Computed values

r²SCAN+SOC predicts that trigonal RuSrTeO6 (space group P312) has a net magnetization of 0.2 μ_B/atom.
LDA predicts that trigonal Mn2Cr4CAs (space group P-3m1) has a theoretical energy band gap of 0.0 eV.
SevenNet-0 (machine-learned potential) gives orthorhombic NiV (space group Amm2) (remark: without LO-TO splitting) a highest optical phonon frequency at Γ of 228 cm⁻¹.
HSE06+D3(BJ) gives triclinic C14H14N4O6 (space group P-1) (under 3 GPa) a theoretical energy band gap of 3.5 eV.
MVS gives Mg3Au2Hg2Sb4 (space group P-3m1) (remark: doubtful: the average over energy may be far from the value at the Fermi level itself, and can even change the other way) a density of states within about 0.4 eV of the Fermi energy of 0.231 states/eV per atom.
MEAM (force field) gives monoclinic NiCo2Fe3Mn6 (space group Cm) (biaxially strained by +1.5% in the (001) plane) a mean atomic volume of 12 A^3/atom.
r2SCAN predicts that triclinic BaGe (space group P-1) has a mean atomic volume of 31 A^3/atom. When BaGe (Cmcm) is measured, the volume is 32.45 Å³/atom (diffraction).
HSE12 predicts that rhombohedral Al2Co4NiCr (space group R-3m) has a density of states within about 0.2 eV of the Fermi energy of 0.286 states/eV per atom, a spin polarization P close to the Fermi level of -9.96 % and a max. atomic spin moment ms of 2.499 μB.
rMS-RPBEl gives MnIr2Al3 (space group P4/mmm) (-3.6% biaxial strain in the (110) plane, other dimensions held) a net magnetization of 0.3 μ_B/atom.
r²SCAN+D3(BJ) predicts that triclinic NaC9H7O7 (space group P-1) (-1% axial strain in the [001] direction) has a lowest optical phonon frequency at Γ (imaginary shown as negative) of 56.49 cm⁻¹, an average high-frequency dielectric constant of 2.681 and a mean long-wavelength refractive index of 1.637.
BEEF-vdW gives Co3Cu3Sn2 (space group Pm) a theoretical energy band gap of 0.0 eV.
r2SCAN gives monoclinic Ti2HfInN4 (space group P2/m) (+6.75% [001]/[010] shear strain) a density of states within about 0.2 eV of the Fermi energy of 0.467 states/eV per atom, an E(ε) − E(0) of 22.87 meV atom⁻¹ and a shearing stress (τ) of 9.852 GPa.